Q: What does r2SCAN give for Pb4Sn2S3Te3 (P3m1)?
A: The a is 4.386 Å, the lattice parameter c is 21.47 Å, the density ρ is 7.174 g cm⁻³ and the average distance from each atom to its closest neighbor is 3.038 Å.

Q: What does r2SCAN give for Zr2TiPt4Si4 (Immm) (-1.2% uniaxial strain along [010])?
A: The density of states N(E) averaged over approximately E_F ± 0.4 eV is 0.331 states/eV per atom, the elastic strain energy is 1.816 meV per atom and the uniaxial normal stress (compression negative) is -2.986 GPa.

Q: What does WC give for Pb4SbAsBr2 (I-4m2, No. 119) (+3% equibiaxial strain in (001))?
A: The elastic strain energy is 18.10 meV per atom and the mean in-plane normal stress in the tension-positive convention is 2.807 GPa.

Q: What does r2SCAN-L give for NaLaHf2O6 (R3, No. 146)?
A: The mean atomic volume is 13.2 Å³ per atom.

Q: What does PET-OMAD-S (machine-learned potential) give for LaSH (P-6m2, No. 187)?
A: The mean atomic volume is 17.8 Å³ per atom.

Q: What does r2SCAN give for θ-Al2Cu (I4/mcm)?
A: The mean atomic volume is 14.4 Å³ per atom.
Experiment gives it a volume of 14.96 Å³/atom (diffraction).

Q: What does HSE06+D3(BJ) give for C10H14O4Pt (P-1)?
A: The mean atomic volume is 9.3 Å³ per atom.
Experimentally, it has a volume of 9.54 Å³/atom (200 K, diffraction).

Task: estimate the MACE-MPA-0 (machine-learned potential) result for CdZnO2 (P3m1, No. 156) (uniaxial strain ∥ [1-100]: -1%).
Answer: mean atomic volume 14.6 Å³ per atom